Computed values

We ran r2SCAN on the (101̄1) surface of Mg₃Au₂Ag₂ (space group R3̄m) (11.7 Å thin film) and found that its density of states within about 0.2 eV of the Fermi energy is 0.339 states/eV per atom.
We ran r2SCAN on B8As3P5 (space group Cm) and found that its directional harmonic mean hole mass ⟨1/mh*⟩⁻¹ is 0.319 m0 and its mixing enthalpy with respect to P63mc BP and P63mc BAs is 10.19 meV/atom.
We ran vdW-DF3-opt1 on gold replacing copper in Ir₄Cu (space group I4/m) (site fraction 1/8) and found that its density of states within about 0.4 eV of the Fermi energy is 0.962 states/eV per atom.
When MoRu₄Al₃ (space group I4/mmm) is calculated with MACE-MPA-0 (machine-learned potential), the volume is 14.0 Å³/atom.
When RuPtNi3Al5 (space group P4mm) is calculated with PBEsol, the E_f is -0.74 eV/atom.
When the (112̄0) surface of Y₂SiSe (space group R3̄m) (6.1 Å thin film) is calculated with r2SCAN, the WF is 3.65 eV.
We ran v2-sregTM on carbon replacing nitrogen (site 3 of 6) in ZrTiN₂ (space group P4mm) (site fraction 1/24) and found that its density of states within about 0.4 eV of the Fermi energy is 0.397 states/eV per atom.
When carbon replacing nitrogen in LaPdGeN (space group P4/nmm) (site fraction 1/8) is calculated with PBEsol+DMFT, the max. long-lived d moment (PM state) is 0.010 Bohr magnetons and the largest equal-time local magnetic moment of any d shell is 0.742 Bohr magnetons.
When Sr₃Au₂Sn₃Pb (space group Cm) is calculated with MACE-MPA-0 (machine-learned potential), the VRH Poisson's ratio is 0.326, the isotropic aggregate VP is 2.680 km s⁻¹, the polycrystalline transverse sound velocity is 1.361 km s⁻¹ and the θD from elastic constants is 145.6 K.
We ran HSE06 on BiCrF₆ (space group R3̄) and found that its computed largest energy gap near the Fermi level is 4.946 eV, its computed gap between the highest occupied and lowest unoccupied levels is 4.946 eV and its maximum site-projected spin moment is 2.859 Bohr magnetons.
We ran PBEsol on the (100) surface of NpPd2Ge2 (space group I4/mmm) (4.1 Å film) (remark: doubtful: the result may have an error that comes from the set-up or the analysis) and found that its maximum site-projected spin moment is 3.720 Bohr magnetons.
When Sc₂Ni (space group Fd3̄m) is calculated with PET-OMat-S+D3(BJ) (machine-learned potential), the E_f is -0.37 eV/atom.
When a (110) film of HfPdCu (about 7 Å thick, with Mn for the outermost Cu) is calculated with PBEsol, the computed band gap Eg is 0.00 eV.
We ran PBEsol on a neutral zirconium-site vacancy in a sheet of ZrBrCl (36 atoms/cell) (remark: doubtful: the run may have ended in a false, metastable or unconverged electronic or spin state) and found that its WF is 4.50 eV.
When CoRh₂S₄ (space group Fd3̄m) is calculated with r2SCAN, the E_f is -0.56 eV/atom.
When a neutral S vacancy (site 4 of 7) in Mg3Pb5S7Se (space group Cm) (48-atom cell, from the pure elements) is calculated with r2SCAN (remark: doubtful), the defect formation enthalpy ΔHf is 3.89 eV.
We ran MACE-MPA-0 (machine-learned potential) on Co₂ZrGe₂ (space group I4/mmm) and found that its E_f is -0.49 eV/atom.
When a neutral oxygen-site vacancy (6-fold site) in orthorhombic La₂CoO₄ (space group Cmce) (28-atom host supercell, chemical potentials taken from the elemental phases) is calculated with r2SCAN, the defect formation enthalpy ΔHf is 4.42 eV.
When ScSbNi₂O₆ (space group R3) is calculated with r2SCAN, the maximum site-projected spin moment is 1.621 Bohr magnetons. In experiments on it, the ordered moment is 1.87 μB (for Ni, in a helical model with equal moments, at 1.7 K, by neutron diffraction, on a powder).
We ran LDA on scandium replacing barium (10-fold site) in Ba₂CdS₃ (space group Pnma) (site fraction 1/16) (remark: doubtful: it includes the strain energy of another functional's geometry) and found that its substitution energy is 2.52 eV.
We ran r2SCAN+SOC on Pb₄Sn₂S₃Se₃ (space group Cm) (remark: doubtful: it includes the strain energy of another functional's geometry) and found that its E_f is -0.51 eV/atom.
When TaNbMo2As8 (space group Pm) is calculated with HSE06, the E_f is -0.47 eV/atom.
When the (010) surface of HgZn3Te4 (space group Cm) (8.7 Å film) is calculated with HSE06, the computed band gap Eg is 2.17 eV.
When a (110) film of Ir4Co5 (about 11 Å thick ({100} on the underlying cubic axes)) is calculated with PBEsol+DMFT, the computed band gap Eg is 0.00 eV.
When GdNi₄In (space group F4̄3m) is calculated with PBEsol, the E_f is -0.40 eV/atom.
When BaSrAu6Ga4 (space group P6/mmm) is calculated with PET-OMat-S (machine-learned potential), the C44 is 18.74 GPa, the maximum zone-centre vibrational frequency of the computational cell is 194.9 1/cm, the mixing enthalpy with respect to P6/mmm SrAu₃Ga₂ and P6/mmm BaAu₃Ga₂ is 2.146 meV/atom, the VRH Poisson's ratio is 0.369, the isotropic aggregate VP is 2.972 km s⁻¹ and the polycrystalline transverse sound velocity is 1.355 km s⁻¹.
When the (100) surface of CaRuRhAs2 (space group I-4m2) (4.1 Å film) is calculated with LDA (remark: doubtful), the density of states within about 0.2 eV of the Fermi energy is 0.727 states/eV per atom.
When Ta₂WCu (space group P4/mmm) is calculated with HSE03, the density of states within about 0.2 eV of the Fermi energy is 0.759 states/eV per atom and the average Fermi velocity is 3.341 10⁵ m/s.
We ran PBEsol on Hf₂Zr₂VN₅ (space group C2/m) and found that its bulk elastic modulus is 265 GPa.
When the (10-10) surface of PtAgBi2 (space group P-3m1) (11.5 Å film) is calculated with HSE06, the WF is 4.13 eV.
We ran r2SCAN on the (101̄0) surface of Ti₃Pd₄In₂ (space group P3̄m1) (11.5 Å thin film) and found that its density of states within about 0.2 eV of the Fermi energy is 0.768 states/eV per atom, its spin polarization P close to the Fermi level is 6.81 % and its maximum site-projected spin moment is 0.962 Bohr magnetons.
When a neutral Ti interstitial in MgTi4O8 (space group I-4m2) (26-atom cell) is calculated with PBEsol+U (remark: doubtful: a missing or small moment may come from starting with too little spin, or none), the density of states within about 0.4 eV of the Fermi energy is 0.287 states/eV per atom.